According to PBEsol+SOC, MnPb4 [Fmmm, #69] (remark: not the ground state) has a magnetic moment of 0.0 μB/atom. At the WC level, Fe6GaGe [P-6m2, #187] (-2% isotropic strain within the (0001) plane) shows a magnetic moment of 1.6 μB/atom. At the HSE12 level, CoNi [Pmma, #51] (under an applied pressure of 5 GPa) shows a magnetic moment of 1.3 μB/atom. When CoNi (alloy, Fm-3m) at ambient pressure is measured, the saturation moment per atom is 1.235 μB (magnetic induction). At the B1WC level, ReTe2Cl12 [P-1] (-1.2% uniaxial strain along [001]) shows a magnetic moment of 0.2 μB/atom. At the HSE06 hybrid DFT level, Mn2Ru5RhGa4 [Cm] (+3% biaxial strain in the (010) plane) (remark: not the ground state) shows a magnetic moment of 0.5 μB/atom. At the WC level, SmRh3B [Pm-3m, #221] shows a magnetic moment of 1.0 μB/atom. At the DFT (PBEsol) level, FeIn4 [Im-3m, #229] (FM configuration) (remark: doubtful) shows a magnetic moment of 0.4 μB/atom. According to DFT-LDA, HfZrVS6 [Cm, #8] (antiferromagnetic order between adjacent (001) planes) has a magnetic moment of 0.0 μB/atom. According to HSE06 hybrid DFT, MnHg3Se4 [P-43m, #215] (under biaxial strain of +1% in the (111) plane, other dimensions fixed) has a magnetic moment of 0.6 μB/atom. According to HSEsol, Cr3Co [Pm-3n, #223] (+1.6% [001] uniaxial strain, lateral dimensions fixed) has a magnetic moment of 0.7 μB/atom. According to r2SCAN+rVV10, MnGeO3 ilmenite (-1.5% isotropic strain within the (0001) plane) has a magnetic moment of 0.0 μB/atom. At the LDA+SOC level, La2CrCo3P4 [P-4m2] shows a magnetic moment of 0.2 μB/atom. According to rev-vdW-DF2, W3VS8 [P-6m2, #187] (constrained to the W3VSe8 lattice) has a magnetic moment of 0.1 μB/atom. According to TASK, VF4 [P2_1/c, #14] (antiferromagnetic order between adjacent (001) planes) has a magnetic moment of 0.0 μB/atom. At the BEEF-vdW level, BiVCl6 [R-3, #148] (+1% [0001] uniaxial strain) shows a magnetic moment of 0.2 μB/atom. According to DFT (PBEsol), Co4RhNiAl6 [Imm2, #44] (+1% [001] uniaxial strain) has a magnetic moment of 0.1 μB/atom. At the vdW-DF-C09 level, C10H22MnN4O16P4 [P-1] (at 7.5 GPa) shows a magnetic moment of 0.1 μB/atom. At the BLYP+SOC level, SbNiF6 [R-3, #148] (under an applied pressure of 3 GPa) shows a magnetic moment of 0.2 μB/atom. At the PBEsol+SOC level, LuFeNSe [P4/mmm, #123] (remark: not the ground state) shows a magnetic moment of 0.8 μB/atom. According to HSE06 hybrid DFT, ScTa4Fe5 [P4/mmm, #123] has a magnetic moment of 0.3 μB/atom. According to HSE06 hybrid DFT, SmCuO2 [R-3m] has a magnetic moment of 1.2 μB/atom. According to optB86b-vdW, MnFe2Al [I4/mmm] has a magnetic moment of 0.0 μB/atom. In the lab, MnFe2Al (L21) shows a saturation moment per atom of 0.395 μB (spontaneous magnetisation at 4.2 or 5 K). According to rev-vdW-DF2, Hf2ZrMoSe8 [C2/m, #12] has a magnetic moment of 0.0 μB/atom. According to v2-sregTM, EuZnSbF [P4/nmm, #129] (sheared by +2.25% between the [001] and [100] axes) has a magnetic moment of 1.7 μB/atom. According to optB88-vdW, CrPt6In [P4/mmm, #123] has a magnetic moment of 0.3 μB/atom. According to r2SCAN+D3(BJ), VMo3S7Se [P3m1] (on the lattice of TaMo3S7Se) has a magnetic moment of 0.1 μB/atom. According to r2SCAN meta-GGA, V3Mn4Si [R-3m, #166] (remark: doubtful) has a magnetic moment of 0.1 μB/atom. According to HSE06 hybrid DFT, USb2 [Pnma, #62] has a magnetic moment of 0.7 μB/atom. At the rVV10 level, C10H24N2NiO6 [C2, #5] shows a magnetic moment of 0.0 μB/atom. At the DFT (PBEsol) level, TiCo6Pt5 [Cmmm] shows a magnetic moment of 0.8 μB/atom. According to DFT (PBEsol), MgTaCo2 [Fm-3m, #225] (constrained to the MgZrCo2 lattice) has a magnetic moment of 0.2 μB/atom. According to DFT (PBEsol), NiCr2SnO6 [R3] (+0.75% biaxial strain in the (11-20) plane) has a magnetic moment of 0.4 μB/atom.